First-principles data

1. Ta9C2N7 [R-3m, no. 166]: DFT-r2SCAN volume 10.8 Å³ per atom
2. MgAl2HfN4 [R-3m]: DFT-r2SCAN energy of formation -1.50 eV per atom
3. NiCaO3 [Pnma, no. 62]: DFT-r2SCAN energy of formation -1.82 eV per atom
4. rock-salt hafnium(III) nitride(100): RPBE (remark: on (100), next to Hf) barrier to splitting gaseous H2 in RPBE 0.48 eV, transition-state energy for splitting H2 in RPBE 0.48 eV
5. Ta3ScN4 [P-3m1, no. 164]: DFT-r2SCAN bulk modulus 321 GPa
6. V2NiF12 [P21, no. 4]: r²SCAN+U+rVV10 (remark: the magnetic order is undecided) net moment 0.13 μB per atom
7. LiSb3O8 [P21/c]: DFT-HSE06 energy of formation -1.50 eV per atom
8. Al4MgAs4Te [P21, no. 4]: DFT-r2SCAN volume 24.7 Å³ per atom
9. AcSBr [P21/c, no. 14]: r²SCAN+rVV10 density 5.83 g/cm³, energy above competing phases 4 meV/atom, cohesive energy 5.29 eV/atom
10. BiPb31Te32 [Pm-3m, no. 221]: r²SCAN+rVV10 volume 34.1 Å³ per atom
11. GaFe4Sb [P-62m, no. 189]: DFT-r2SCAN calculated band gap 0.00 eV
12. Hg2PdMg [I4/mmm, no. 139]: DFT-r2SCAN density 11.99 g/cm³, cohesive energy 1.96 eV/atom, states at Fermi level 0.304 per eV per atom
13. NiMnIn2O6 [P21/c]: r²SCAN+U largest atomic moment 2.74 μB, magnetisation 0.56 T, lead of parallel spins over the best other order 9 meV per magnetic atom [experiment: ordered moment = 3 μB (for Mn, 1.5 K, neutron powder diffraction)]
14. W7KN12 [P-31m, no. 162]: DFT-r2SCAN density 9.45 g/cm³, cohesive energy 6.07 eV/atom, states at Fermi level 0.462 per eV per atom
15. Ga2Ni3GeSi3(100) [Cm, no. 8], nonmagnetic calculation: DFT-r2SCAN surface energy 1.34 J/m²
16. Co3H4P2O8 [R-3m, no. 166]: r²SCAN+U+rVV10 energy of formation -1.45 eV per atom
17. SnCaS2(0001) [R-3m, no. 166]: r²SCAN+rVV10 ionization potential 4.58 eV
18. BaIr2P2 [I4/mmm], (001) surface, another cut: r²SCAN+rVV10 surface energy 1.00 J/m²
19. VO[BO2F(OH)] [P212121]: r²SCAN+U+rVV10 energy of formation -2.26 eV per atom
20. Ni7Sr14O27 [Immm, no. 71]: DFT-r2SCAN energy of formation -2.23 eV per atom
21. Ir3Th4 [I-43d, no. 220]: DFT-r2SCAN (remark: with spin-orbit coupling) energy above competing phases 54 meV/atom
22. Ni2CsSi2 [I4/mmm, no. 139]: DFT-r2SCAN shear modulus 12 GPa, Young's modulus 33 GPa
23. Ba13Au14As14 [P-3], (2-1-11) surface: DFT-r2SCAN surface energy 0.63 J/m²
24. V2SnO7 [Pa-3, no. 205]: DFT-r2SCAN shear modulus 32 GPa, Young's modulus 83 GPa
25. c-boron monophosphide: DFT-r2SCAN density 2.98 g/cm³, energy above competing phases -292 meV/atom, cohesive energy 5.26 eV/atom [experiment: density = 2.97 g/cm³ (sphalerite, theoretical (X-ray) density), cohesive energy = 984 kJ/mol (heats of formation)]
26. MgSnB2O6 [R-3, no. 148]: DD-r²SCANH with spin-orbit coupling calculated band gap 7.70 eV
27. Hf2N3 [Ia-3], interstitial H: DFT-r2SCAN binding energy of one added H atom 1.31 eV, volume that one added H atom takes up 1.9 Å³, change of the cell's net moment with one H atom added 0.00 μB
28. Ba6Zn6Ge6O25 [P1, no. 1]: DFT-r2SCAN energy of formation -2.19 eV per atom
29. Al3FeZrSc(21-31) [R3m, no. 160]: DFT-r2SCAN surface energy 1.81 J/m²
30. Ag2Pt [Immm, no. 71]: DFT-r2SCAN energy of formation -0.01 eV per atom
31. B-ditantalum pentoxide: DD-r²SCANH with spin-orbit coupling excess of the least direct gap over the band gap by DD-r2SCANH 0.22 eV
32. LiScO2 [R-3m]: G0W0@r²SCAN least direct gap by G0W0 from r2SCAN 7.50 eV, excess of the least direct gap over the band gap by G0W0 from r2SCAN 0.87 eV